Simulation summary

MACE-MPA-0 (machine-learned potential) predicts that a tungsten atom occupying a tantalum lattice site (site 1 of 2) in 6R-TaSe2 (1 in 8) (remark: doubtful: it includes the strain energy of another functional's geometry) has a substitution energy of 1.2 eV.

DFT (PBEsol) gives AuCoO2 (space group R-3m) a volume of 11 Å³/atom.

hybrid DFT (HSE06) gives a slab cut parallel to the (100) plane of Nb8V2Mo (about 8 Å thick (on the ordered crystal's own axes), with Ta for the outermost V) a work function of 3.8 eV.

r2SCAN+rVV10 gives Sr5Pb3O8 (space group Imm2) a density of 7.106 g/cm³, a mean distance to the nearest neighbour of 2.446 Å, a lattice constant a of 7.441 Å, a lattice constant b of 10.26 Å, a lattice constant c of 7.275 Å and a mean distance from Pb to its 4 nearest neighbours of 2.467 Å.

DFT (r2SCAN) predicts that the (010) surface of Ga2Al2AsSb3 (space group Cm) (4.3 Å film) has an ionization potential of 5.3 eV.

DFT (PBEsol) gives the (11-20) Pr2O2S surface (space group P-3m1) (3.9 Å film) a surface energy of 1.0 J/m2.

DFT (PBEsol) gives the (010) surface of Fe4Co (space group Fmmm) (7.9 Å film) a surface energy of 2.8 J/m2.

DFT (r2SCAN) predicts that the (11-20) MgTi2C surface (space group R-3m) (4.6 Å film) has a density of states within about 0.2 eV of the Fermi level of 1.053 states/eV per atom.

MACE-MPA-0 (machine-learned potential) gives Fe9Mo3Co2 (space group Amm2) a volume of 12 Å³/atom.

r2SCAN+rVV10 gives a sheet of In4Se3S (remark: doubtful) an electron affinity of 4.3 eV.

r2SCAN+D3(BJ) predicts that a neutral Hf vacancy (site 1 of 2) in Hf3PtSe8 (space group C2/m) (36-atom cell) has a computed widest gap near the Fermi level of 0.334 eV and a computed gap between filled and empty levels of 0.317 eV.

DFT (LDA) predicts that TiS2 (space group C2/m) has a volume of 18 Å³/atom. In the lab, TiS2 (P-3m1) shows a volume of 18.96 Å³/atom (diffraction).

DFT (r2SCAN) predicts that a neutral H interstitial in AlB2-type BaGa2 (space group P6/mmm) (24-atom cell) has a largest shift of a host atom of 0.130 Å.

DFT (PBEsol) gives HfTiSi2 (space group C2) a transverse speed of sound in a polycrystal of 3.602 km/s and an elastic Debye temperature of 475.5 K.

DFT (r2SCAN) gives RbMgCrBr6 (space group P312) (remark: doubtful) an electron effective mass of 7.59 m_e.

DFT (PBEsol) gives Rb2HgGeSe4 (space group I-42m) a volume of 29 Å³/atom.

MACE-MPA-0 (machine-learned potential) gives the (010) In3Ga2P4Sb surface (space group Cm) (6.2 Å film) a surface energy of 0.5 J/m2.

DFT (r2SCAN) gives a chromium atom occupying a zirconium lattice site in rock salt ZrN (space group Fm-3m) (3.7% Cr) a density of states within about 0.4 eV of the Fermi level of 0.322 states/eV per atom, a spin polarisation near the Fermi level of 4.90 %, a net spin moment of the cell of 2.495 μB and a largest spin moment on one atom of 2.534 μB.

DFT (r2SCAN) gives Mo substituting for W in Bi2WO6 (space group Aea2) (1 in 4) (remark: doubtful: two programs disagree under PBEsol) a substitution energy of 0.9 eV.

DFT (r2SCAN) predicts that ScFeO3 (space group Pnma) has a magnetic moment of 1.0 μB/atom.

DFT (r2SCAN) gives the neutral platinum vacancy in PtAu4Ag (space group Cmmm) (36-atom cell, from the pure elements) a formation energy of 0.5 eV.

DFT (PBEsol) gives Sr2GeO4 (space group I4/mmm) (remark: doubtful) a hole mass (harmonic mean over directions) of 1.308 m_e.

DFT (LDA) gives a neutral Zr-on-Hf antisite in HfZr2Zn3 (space group P4/mmm) (24-atom cell, from the pure elements) (remark: doubtful: it includes the strain energy of another functional's geometry) a formation energy of -0.2 eV.

DFT (PBEsol) predicts that a neutral Ge interstitial in Sn2Ge13Si (space group Cm) (32-atom cell, from the pure elements) (remark: doubtful: it relaxed to a cell whose proportions differ from the given one's by over 8%) has a formation energy of 2.6 eV.